WC predicts that Co3Pu [R-3m] (remark: doubtful) has a net moment of 0.43 μB per atom. GGA-PBEsol predicts that InMnTiC [P63mc] has a net moment of 0.26 μB per atom. MGGAC gives MnRu [Pm-3m] (on the lattice of MnFe) a net moment of 1.54 μB per atom. r²SCAN predicts that HgV [Pm-3m] (remark: not the ground state) has a net moment of 1.39 μB per atom. r²SCAN predicts that MgNiO2 [P4/mmm] has a net moment of 0.50 μB per atom. BEEF-vdW predicts that NiZnO2 [R3m] (uudd state) has a net moment of 0.00 μB per atom. GGA-PBEsol predicts that FeCoPtNi [P2/m] has a net moment of 1.39 μB per atom. As measured, FeCoPtNi (alloy, Fm-3m) has a saturation moment per atom of 1.452 μB (50 K, isothermal magnetization). PBEsol+SOC predicts that CoB [P-6m2] (lattice fixed to that of RuB) has a net moment of 0.16 μB per atom. GGA-PBEsol gives Cr2Ti2CN3 [Cmm2] ([001] axis strained uniaxially by +1.5%) a net moment of 0.00 μB per atom. r²SCAN gives Cu3As2O8 [P-1] ([100] axis strained uniaxially by -2.25%) (remark: not the ground state) a net moment of 0.23 μB per atom. v2-sregTM gives CuCoLa2O6 [R-3] a net moment of 0.20 μB per atom. GAM gives MgVF6 [R-3] a net moment of 0.12 μB per atom. GGA-PBEsol gives InCr2Hf [P4/mmm] (remark: not the ground state) a net moment of 1.11 μB per atom. LDA gives Co3U2Si [P63/mmc] a net moment of 0.00 μB per atom. GGA-PBEsol predicts that PtSn2VSe8 [P3m1] (ε = +1.6% along [0001], all other strain components zero) has a net moment of 0.10 μB per atom. AM05+SOC gives PtCrMo2N [P4/mmm] a net moment of 0.08 μB per atom.